## CdZnBa2O2Se2 (space group Pm)
MACE-MPA-0 (machine-learned potential) results
mean atomic volume: 24.3 Å^3/atom

## AlInO3 (space group Cm)
rSCAN results
remark: doubtful
directionally averaged hole effective mass (harmonic mean): 4.259 m_e

## tungsten dioxide (space group R3m), nanosheet, 1 layer
DFT (LDA) results
E_vac − E_CBM: 5.36 eV

## Hf4C3N (space group R-3m), zirconium dopant on a hafnium site (next to 6 C), under -0.5% of biaxial strain in the (0001) plane ({111} on the underlying cubic axes), 25% Zr
DFT-PBE results
unit-cell edge length a: 3.256 Å
unit-cell parameter c: 32.31 Å
mean dopant-site bond length (CN = 6): 2.343 Å
relative change in volume per atom: 0.524 %

## Co5Fe2 (space group C2/m)
DFT (r2SCAN) results
N(E) within ~0.2 eV of E_F: 0.656 states/eV per atom
spin polarization near E_F: -59.09 %
maximum local spin moment: 2.913 Bohr magnetons

## ruthenium metal (space group Fm-3m)
MACE-MPA-0 (machine-learned potential) results
mean atomic volume: 14.0 Å^3/atom
lab value: Ru (P63/mmc): volume = 13.55 Å³/atom (diffraction)

## In2NAs (space group P3m1), cadmium dopant on an indium site (site 3 of 6), 5.56% Cd
DFT-PBEsol results
unit-cell edge length a: 3.861 Å
unit-cell parameter c: 19.67 Å
mean dopant-site bond length (CN = 4): 2.360 Å
relative change in volume per atom: -0.306 %

## TiTaCAl (space group R3m), (11-20) surface, 4.6 Å film
optB88-vdW results
remark: doubtful: it includes the strain energy of another functional's geometry
γ_surf: 2.58 J/m2